Simulation summary

PET-MAD-S 1.6 (machine-learned potential) run on NbSbBr (R3m) (remark: doubtful: it includes the strain energy of another functional's geometry) finished: formation energy = -0.44 eV per atom
DFT-PBEsol run on Rb2TeO3 (C2/m) finished: lattice constant a = 11.62 Å, lattice constant b = 6.441 Å, lattice constant c = 7.454 Å, density = 4.149 g/cm³, mean distance to the nearest neighbour = 2.208 Å, β of the conventional cell = 96.22 °
DFT (LDA) run on CsHgSbSe3 (Cmc21) finished: longest distance from Cs to its first shell of neighbours = 3.774 Å
DFT-PBE run on Zr2NbN3 (P-3m1), +1.2% biaxial strain in the (11-20) plane finished: volume = 11.8 Å³ per atom
TPSS run on Zr2SnGeO8 (Cmm2) finished: hole mass (harmonic mean over directions) = 1.844 m_e
DFT-PBE run on SrAg2Si2 (I4/mmm), under an applied pressure of 1 GPa finished: lattice constant a = 4.395 Å, lattice constant c = 10.48 Å, density = 5.895 g/cm³, mean distance to the nearest neighbour = 2.651 Å, shortest distance from Ag to its first shell of neighbours = 2.635 Å, longest distance from Ag to its first shell of neighbours = 2.635 Å; vs measured: SrAg2Si2 (I4/mmm) at ambient pressure: a = 4.38, c = 10.48 Å; SrAg2Si2 (ThCr2Si2 type, I4/mmm) at ambient pressure: density = 5.94 g/cm³ (X-ray density, X-ray diffraction)
DFT-r2SCAN run on InS (R3m), using the InSe cell parameters finished: theoretical smallest direct gap = 0.751 eV; vs measured: unstrained InS (orthorhombic, Pnnm): smallest direct gap = 2.58 eV (single crystal, 10 K, optical absorption)
DFT-r2SCAN run on Hf3TiAl2C2 (P-3m1), (0001) plane strained biaxially by -0.75% finished: density of states within about 0.4 eV of the Fermi level = 0.316 states/eV per atom, energy relative to the unstrained cell = 1.987 meV/atom, mean in-plane stress, positive in tension = -2.676 GPa
B3LYP+D3(BJ)-ATM run on Ba2BiTaO6 (R-3), +1.6% biaxial strain in the (0001) plane finished: theoretical smallest direct gap = 3.981 eV; vs measured: Ba2BiTaO6 (R-3): band gap = 3.2 eV (film, 40 nm, optical absorption)
DFT-PBE run on RuNi (Cmmm) finished: volume = 12.8 Å³ per atom
DFT-PBEsol run on Sc3YIn2Ga3As9 (P31m) finished: volume = 20.7 Å³ per atom
rigid-ion Morse (force field) run on MgZn5O6 (Cm) finished: volume = 11.7 Å³ per atom
DFT (LDA) run on ScGaN2 (R-3m), uniaxially strained by +1.5% along [11-20] finished: hole mass (harmonic mean over directions) = 0.632 m_e
SCAN run on SnCdO2 (P4/nmm) finished: theoretical band gap = 1.13 eV
DFT-HSE06 run on MgCdCl4, sheet, +4% uniaxial strain in its plane, at right angles to a shortest lattice vector, other dimensions held finished: theoretical band gap = 5.67 eV
DFT-PBEsol run on Pt3NiGe2Si2 (Pm), (001) plane strained biaxially by -3% finished: volume = 14.3 Å³ per atom
SevenNet-0 (machine-learned potential) run on MgHfTiO5 (Amm2) finished: lowest optical phonon at the zone centre (negative if imaginary) = 72.91 cm⁻¹
DFT-r2SCAN run on TiWCo4 (F-43m) finished: magnetic moment = 1.08 μB per atom
PET-MAD-S 1.6 (machine-learned potential) run on Ge, sheet (remark: without LO-TO splitting) finished: highest zone-center phonon = 337 cm⁻¹
PBE+rVV10L run on Ni2GeSi (Pmc21), (001) plane strained biaxially by -3% finished: density of states within about 0.2 eV of the Fermi level = 0.275 states/eV per atom, energy relative to the unstrained cell = 12.61 meV/atom, mean in-plane stress, positive in tension = -5.469 GPa
PBE+D3(BJ) run on NaBiO2 (P4mm) finished: density = 7.226 g/cm³, mean distance to the nearest neighbour = 2.252 Å, lattice constant a = 4.126 Å, lattice constant c = 3.563 Å, mean distance from the Na site to its 4 nearest neighbours = 2.294 Å
PET-OMAD-S+D3(BJ) (machine-learned potential) run on Al3PAsSb (P3m1), uniaxially strained by +1% along [11-20] (remark: without LO-TO splitting) finished: highest zone-center phonon = 430 cm⁻¹
PET-OMat-S (machine-learned potential) run on InGaSb2 (P3m1) finished: elastic constant C44 = 17.80 GPa, Poisson's ratio (Hill average) = 0.272, Vickers hardness (empirical estimate) = 3.152 GPa, longitudinal speed of sound in a polycrystal = 3.537 km/s, transverse speed of sound in a polycrystal = 1.980 km/s, elastic Debye temperature = 203.8 K
DFT-r2SCAN run on CaCd2P2 (P-3m1) finished: hole mass (harmonic mean over directions) = 0.207 m_e
DFT-r2SCAN run on Na4Ag2Co3O6 (C2/c) finished: magnetic moment = 0.20 μB per atom
r2SCAN+rVV10 run on rock-salt VN (Fm-3m) finished: density of states within about 0.2 eV of the Fermi level = 0.828 states/eV per atom, mean Fermi velocity = 4.465 10⁵ m/s
DFT-PBE run on TiNbN2 (P4/mmm), uniaxially strained by +1.6% along [001] finished: energy relative to the unstrained cell = 4.169 meV/atom, uniaxial stress, positive in tension = 8.163 GPa
DFT-PBEsol run on SnSi5 (I-4m2), uniaxially strained by -2.4% along [100] finished: energy relative to the unstrained cell = 5.598 meV/atom, uniaxial stress, positive in tension = -3.351 GPa
DFT-PBEsol run on ScIn3N4 (P3m1), (0001) plane strained biaxially by -0.8% finished: energy relative to the unstrained cell = 1.598 meV/atom, mean in-plane stress, positive in tension = -1.936 GPa
DFT-r2SCAN run on KBiSn2O6 (P4/mmm) finished: electron effective mass = 0.38 electron masses
DFT-PBEsol run on InGaN2 (P3m1), uniaxially strained by +2.4% along [0001] finished: mean transverse strain = -0.577 %
DFT-r2SCAN run on VTaO4 (I41md) finished: magnetic moment = 0.33 μB per atom